With PET-OMat-S (machine-learned potential), we obtain for Se2MoO9 (space group Cmmm) a shear modulus (VRH average) of 101.0 GPa, a Hill-averaged Young's modulus of 236.9 GPa, a Poisson's ratio νH in the Hill approximation of 0.172, a longitudinal wave velocity of the polycrystalline aggregate of 7.894 km/s, a transverse wave speed cT in a polycrystalline solid of 4.966 km/s and a Debye temperature ΘD from the average sound velocity of 684.6 K.

With LDA, we obtain for InAl2NP2 (space group I-4m2) a shear modulus (VRH average) of 47.24 GPa, a Hill-averaged Young's modulus of 122.6 GPa, an elastic constant C11 of 183.4 GPa, an elastic constant C12 of 65.61 GPa and an elastic constant C13 of 78.38 GPa.

With MACE-MPA-0 (machine-learned potential), we obtain for ordered Mg0.2Cd0.4Zn0.4S (space group R3m) a shear modulus (VRH average) of 19.91 GPa, a Hill-averaged Young's modulus of 53.49 GPa, an elastic constant C11 of 89.22 GPa, an elastic constant C12 of 40.55 GPa, an elastic constant C13 of 36.49 GPa and an elastic constant C33 of 105.8 GPa.

With MACE-MPA-0 (machine-learned potential), we obtain for Mg2Hg2Se3Te (space group Pm) a shear modulus (VRH average) of 13.99 GPa and a Hill-averaged Young's modulus of 37.55 GPa.

Calculations on Sr2InVS6 (space group Pmm2) with PET-OMAD-S (machine-learned potential) yield a shear modulus (VRH average) of 19.03 GPa and a Hill-averaged Young's modulus of 50.52 GPa.

With r²SCAN, we obtain for zincblende Sn0.5Ge0.5 (at 4 gigapascals) a shear modulus (VRH average) of 38.37 GPa, a Hill-averaged Young's modulus of 97.96 GPa, an elastic constant C11 of 108.2 GPa, an elastic constant C12 of 55.44 GPa and an elastic constant C44 of 49.29 GPa.

With PET-OMat-S (machine-learned potential), we obtain for fcc silver a shear modulus (VRH average) of 21.85 GPa, a Hill-averaged Young's modulus of 60.51 GPa, an elastic constant C11 of 102.4 GPa, an elastic constant C12 of 79.87 GPa, an elastic constant C44 of 33.95 GPa and a Poisson's ratio νH in the Hill approximation of 0.385. When it is measured, the shear modulus is 30 GPa (fcc), the Young's modulus is 83 GPa (bulk reference value), the C11 is 124 GPa (fcc, 298 K), the C12 is 89.7 GPa (fcc, single crystal, 298 K), the C44 is 46.1 GPa (single crystal) and the Poisson's ratio is 0.379 (298 K).

With PET-MAD-S 1.6 (machine-learned potential), we obtain for In2NP (space group Pmc2_1) a shear modulus (VRH average) of 39.62 GPa, a Hill-averaged Young's modulus of 103.9 GPa, a Poisson's ratio νH in the Hill approximation of 0.311, an empirically predicted hardness HV of 5.982 GPa, a longitudinal wave velocity of the polycrystalline aggregate of 5.046 km/s and a transverse wave speed cT in a polycrystalline solid of 2.643 km/s.